{"compound": "Ir6Zn3AlGa2", "space_group": "Immm, #71", "method": "DFT (r2SCAN)", "crystallographic density Dx [g/cm3]": 15.48, "mean NN distance [Å]": 2.596, "cell length a [Å]": 4.246, "b-axis length [Å]": 6.014, "lattice constant c [Å]": 12.74, "average distance from Ga to its 8 nearest neighbors [Å]": 2.602}
{"compound": "CrB-type YGe", "system": "+1.2% [010]/[100] shear strain", "method": "DFT (r2SCAN)", "lowest zone-centre optic mode frequency (negative when imaginary) [1/cm]": 108.9}
{"compound": "Ba2IrZnO6", "space_group": "Fm-3m, #225", "method": "hybrid DFT (HSE06)", "remark": "not the ground state", "calculated band gap Eg [eV]": 1.6}
{"compound": "Al2LaZn3", "space_group": "P6/mmm, #191", "method": "PET-OMat-S (machine-learned potential)", "K0 [GPa]": 69}
{"compound": "NbNiCuAl", "space_group": "P-6m2", "method": "vdW-DF3-opt1", "calculated band gap Eg [eV]": 0.0}
{"compound": "zinc molybdate (ZnMoO4)", "space_group": "P2_1/c, #14", "method": "DFT (r2SCAN)", "remark": "doubtful: the cell may not be fully relaxed", "mean electronic dielectric constant ε∞": 2.313}
{"compound": "Zr2Ta3Nb3O12", "space_group": "P1, #1", "method": "MS1", "remark": "doubtful", "electron effective mass m* [mₑ]": 2.50}
{"compound": "K3RbCl4F4", "space_group": "Amm2, #38", "method": "DFT-PBEsol", "cell volume per atom [Å³ per atom]": 22}
{"compound": "Cs2LiAlCl6", "space_group": "Fm-3m, #225", "method": "GW (G₀W₀@HSE06)", "calculated band gap Eg [eV]": 7.1}
{"compound": "w-boron nitride", "system": "ε_[11-20] = -3%, uniaxial", "method": "GW (G₀W₀@PBEsol)", "calculated minimum direct band gap [eV]": 10.07, "measured": "BN (hexagonal (layered), P63/mmc): smallest direct gap = 6.42 eV (film, 300 K, photocurrent excitation spectroscopy)"}
{"compound": "PdCd3", "space_group": "Fmmm", "method": "hybrid DFT (HSE06)", "calculated band gap Eg [eV]": 0.0}
{"compound": "Ti2GaN", "space_group": "R-3m, #166", "method": "TM", "cell volume per atom [Å³ per atom]": 13}
{"compound": "NaLiAg2Sr2S4", "space_group": "Cm", "method": "optB88-vdW", "calculated band gap Eg [eV]": 1.4}
{"compound": "AgSn4", "space_group": "Ccce, #68", "method": "hybrid DFT (HSE06)", "cell volume per atom [Å³ per atom]": 26}
{"compound": "NbW6", "space_group": "R-3m", "method": "MACE-MPA-0 (machine-learned potential)", "lowest zone-centre optic mode frequency (negative when imaginary) [1/cm]": 135.4}
{"compound": "RbBaP", "space_group": "P6_3/mmc, #194", "method": "DFT-PBEsol", "cell volume per atom [Å³ per atom]": 31}